Compound & Symmetry & System & Functional & Remark & Theoretical band gap [eV] & experiment \\
\hline
tetragonal Mn₇Cr & I4/mmm, no. 139 & - & r²SCAN+rVV10 & doubtful & 0.00 & - \\
orthorhombic AgC₄N₃ & Ima2, no. 46 & - & LC-ωPBE & - & 9.99 & - \\
trigonal CsInBiH & P3m1, no. 156 & (0001) biaxial strain, ε = -2% & sX-LDA & doubtful & 0.23 & - \\
trigonal Cd₈S₅Se₂Te & P3m1, no. 156 & - & HSE06 & - & 0.61 & - \\
tetragonal Al₃Cu₄ & I4/mmm, no. 139 & uniaxial strain ε = -0.5% along [001] & AM05 & - & 0.00 & unstrained Al3Cu4 (monoclinic): band gap = 0 eV (metallic, no gap) \\
monoclinic CdSnSTe & Cm, no. 8 & at a pressure of 3 GPa & PBEsol & - & 0.00 & - \\
rhombohedral SrNiCuZn & R3m, no. 160 & - & HSE06 & - & 0.00 & - \\
Ag2As2SeS & Pc & - & rev-vdW-DF2 & - & 0.00 & - \\
orthorhombic In₄AlN₄Sb & Imm2, no. 44 & - & HSE06 & - & 0.00 & - \\
monoclinic Ca₂SrAl₂As₄ & C2/m, no. 12 & - & WC & doubtful: so small a gap may close between the k-points & 0.05 & - \\
ZrHfSe2Te2 & P2/m & - & HISS & - & 0.23 & - \\
orthorhombic YTaN₂O & Pmc2₁, no. 26 & at a pressure of 5 GPa & PBEsol & - & 2.30 & YTaN2O (alloy, Pnma) at ambient pressure: band gap = 2.1 eV (diffuse reflectance) \\
trigonal BaCo₂F₆ & P-31m, no. 162 & - & WC & doubtful: the run may have ended in a false, metastable or unconverged electronic or spin state & 0.00 & - \\
Mo8Cr & I4/mmm & - & HSE12s & - & 0.00 & - \\
monoclinic PdPt₂BiTe & P2₁/m, no. 11 & - & HSE06 & - & 0.00 & - \\
rhombohedral Mn₂CrGeS₆ & R3, no. 146 & uniaxial strain ε = +3% along [0001] & HSE06 & - & 0.00 & - \\
Ge2Sn2TeSSe2 & Cm & at 2 GPa & SCAN+rVV10 & - & 0.30 & - \\
tetragonal GeTe₃ & P4/mmm, no. 123 & - & HSE06 & - & 0.00 & - \\
rhombohedral Mo₃S₅Se & R3, no. 146 & - & B3LYP & - & 1.55 & - \\
orthorhombic In₂Fe₂SbTe₃ & Imm2, no. 44 & - & HSE06 & - & 0.00 & - \\
Sr3Au6Zn3AlGa2 & F222 & -0.5% biaxial strain in the (010) plane & PBEsol & - & 0.00 & - \\
Mg3HfAu4 & P4/mmm & - & LDA & - & 0.00 & - \\
magnetite (Fe₃O₄) & - & uniaxial strain ε = +1% along [110] & HSE06 & - & 0.00 & - \\
trigonal HfZrPtS₆ & P3m1, no. 156 & - & HSEsol & - & 1.25 & - \\
monoclinic Na₃TaF₈ & C2/c, no. 15 & - & evGW0@r²SCAN & - & 10.04 & - \\
orthorhombic Cd₄SSe₂Te & Amm2, no. 38 & at a pressure of 2 GPa & HSE06 & - & 1.13 & - \\
orthorhombic Ge₂N₂O & Imm2, no. 44 & - & r²SCAN+rVV10 & - & 3.18 & - \\
trigonal In₄Ga₂Te₃Se₃ & P3m1, no. 156 & (0001) biaxial strain, ε = +2.4% & N12-SX & - & 0.56 & - \\
tetragonal Mg₂SnSe₄ & I-42m, no. 121 & - & GW (G0W0 from r²SCAN) & - & 3.36 & - \\
triclinic Ru₂P₂SeS & P-1, no. 2 & P-1 atomic arrangement with 36% mixed pairs & M06-HF & - & 5.49 & - \\
tetragonal ordered Cd₀.₂Zn₀.₈Se & I-4m2, no. 119 & - & TPSSh & - & 1.87 & Cd0.2Zn0.8Se (alloy, zincblende, F-43m): band gap = 2.37 eV (film, 300 K, spectroscopic ellipsometry) \\
trigonal GaB₅P₆ & P3m1, no. 156 & (10-10) biaxial strain, ε = +1.5% & HSE06 & - & 0.00 & - \\